Simulation summary

Formula	Symmetry	System	Theory	Remark	Result	experiment
C1 Cu1 N2	P21/c, #14	-	r2SCAN+rVV10	-	bulk modulus K 105 GPa	-
Mg1 S1	P63mc, #186	-	DFT-PBEsol	-	low-frequency dielectric constant 6.7	Mg1 S1 (rock salt, Fm-3m): static permittivity = 11
CuNb3O8	C2/c	-	DFT-PBEsol	-	ΔE_f -2.39 eV per atom	-
Ca3Cd2Cu2As4	P-3m1	-2.25% biaxial strain in the (11-20) plane	DFT-HSE06	-	cell volume per atom 21.2 Å3/atom	-
O8 Pb6 Si1	F-43m, #216	-	DFT (LDA)	without LO-TO splitting	maximum zone-center phonon frequency (no LO-TO splitting) 832 cm⁻¹	-
K2 Pd1 Pt2 Te4	Fmmm, #69	-	DFT-r2SCAN	-	cell volume per atom 31.6 Å3/atom	-
F6 Mg1 Pb1	Fm-3m, #225	-	DFT-r2SCAN	-	cell volume per atom 16.5 Å3/atom	F6 Mg1 Pb1 (R-3): volume = 13.88 Å³/atom (diffraction)
Sn5GeSi3C3	P31m	-	PET-OMat-S (machine-learned potential)	-	ΔE_f 0.70 eV per atom	-
Ir1 Nb1 Zn1	Cmcm, #63	-	DFT-PBEsol	-	ΔE_f -0.39 eV per atom	-
Al2 Cu3 Ge1	R-3m, #166	-	PET-OMat-S (machine-learned potential)	-	ΔE_f 0.01 eV per atom	-
Be1 Se1 Te4 Zn4	Imm2, #44	-	MACE-MPA-0 (machine-learned potential)	-	cell volume per atom 27.1 Å3/atom	-
B3 In1 N3 P1	R3m, #160	-	PET-OMat-S (machine-learned potential)	-	minimum optical phonon frequency ω_min at the Γ point (imaginary modes negative) 90.48 cm⁻¹	-
Hg1 Se2 Te3 Zn4	R3m, #160	uniaxial ε_[11-20] = +2.4%, ε_⊥ = 0	GW (G0W0@r2SCAN)	-	calculated lowest direct band-gap energy E_dir 0.596 eV	-
IrSF	P3m1	at 4 GPa	vdW-DF-C09	-	calculated lowest direct band-gap energy E_dir 1.856 eV	-
B1 Rh1	P63/mmc, #194	-	DFT-HSE06	without LO-TO splitting	maximum zone-center phonon frequency (no LO-TO splitting) 576 cm⁻¹	-
Al4 As2 Se1 Sn1	I-42m, #121	-	DFT-HSE06	-	calculated electronic band gap 1.44 eV	-